Ge₂V₂Te₅ in P3m1, no. 156; rVV10; total magnetic moment per atom: 0.49 μB per atom
V₂CdBa₃O₉ in P3̄m1, no. 164; PBE+U; total magnetic moment per atom: 0.00 μB per atom
RuCo₃ in P6̄m2, no. 187; LDA; total magnetic moment per atom: 0.92 μB per atom
CuGaInO₄ in R3m, no. 160, [112̄0] axis strained by +1.5%, remaining dimensions unchanged; r²SCAN+D4; total magnetic moment per atom: 0.14 μB per atom
Cr₃MoO₈ in Cmmm, no. 65, pressurized to 1.5 GPa; PBE; total magnetic moment per atom: 0.67 μB per atom
CrCl₂ (chromium(II) chloride) in Pnn2, no. 34; PBE; total magnetic moment per atom: 0.00 μB per atom
Co₂SeO₄F₂ in C2/c, no. 15; PBE+U; total magnetic moment per atom: 0.00 μB per atom
Ni2Ge in P63/mmc, on the lattice of Pt2Ge; LAK; total magnetic moment per atom: 0.26 μB per atom
Ni₅Pt in Cmmm, no. 65, ferromagnetic order; PBEsol; total magnetic moment per atom: 0.60 μB per atom
NiCo₂Fe in Cmmm, no. 65; PBE; total magnetic moment per atom: 1.62 μB per atom
Hf2NbVO8 in Cmm2; PBEsol; total magnetic moment per atom: 0.17 μB per atom
Sr2TiRuO6 in I4/m, +2.4% biaxial strain in the (001) plane; LAK; total magnetic moment per atom: 0.20 μB per atom
NiCu₅Ti₄ in P4/mmm, no. 123, at the lattice parameters of Ti₄Co₅Ni; PBEsol (remark: doubtful); total magnetic moment per atom: 0.25 μB per atom
Cr₄ZrN₅ in R3̄m, no. 166; AM05; total magnetic moment per atom: 0.98 μB per atom
Au₂Ti in I4/mmm, no. 139, (001) biaxial strain, ε = +0.8%; PBEsol; total magnetic moment per atom: 0.09 μB per atom
Mn₂IrBa₃O₉ in R3m, no. 160, -4.5% equibiaxial strain in (0001), other strain components zero; PBEsol; total magnetic moment per atom: 0.06 μB per atom
Ni (nickel) in Fm3̄m, no. 225; r²SCAN; total magnetic moment per atom: 0.73 μB per atom [experiment: saturation moment per atom = 0.606 μB (fcc, 0 K)]
Ni₂FeMn in C2/m, no. 12, [100] axis strained uniaxially by +2%; PBEsol (remark: not the ground state); total magnetic moment per atom: 1.40 μB per atom
rokühnite (H₄FeO₂Cl₂), +1.5% equibiaxial strain in (010), other strain components zero; HSE06; total magnetic moment per atom: 0.44 μB per atom [experiment: unstrained H4FeO2Cl2 (C2/m): saturation moment per atom = 0.4722 μB (in a saturating field, 4 K, static-field magnetization)]
Cu₃Ti₄YO₁₂ in Im3̄, no. 204, [111] axis strained by +1.6%, remaining dimensions unchanged; PBEsol; total magnetic moment per atom: 0.00 μB per atom
AlCo3 in P-6m2, on the lattice of FeCo3; WC; total magnetic moment per atom: 1.03 μB per atom
CrTl₃O₃ in I4̄3m, no. 217; PBE+U; total magnetic moment per atom: 0.00 μB per atom
Ru₂BaSrO₆ in Fm3̄m, no. 225, pressurized to 4 GPa; AM05; total magnetic moment per atom: 0.22 μB per atom
In₂CuGeO₆ in P6̄m2, no. 187, (0001) biaxial strain, ε = +1.2%; r²SCAN; total magnetic moment per atom: 0.12 μB per atom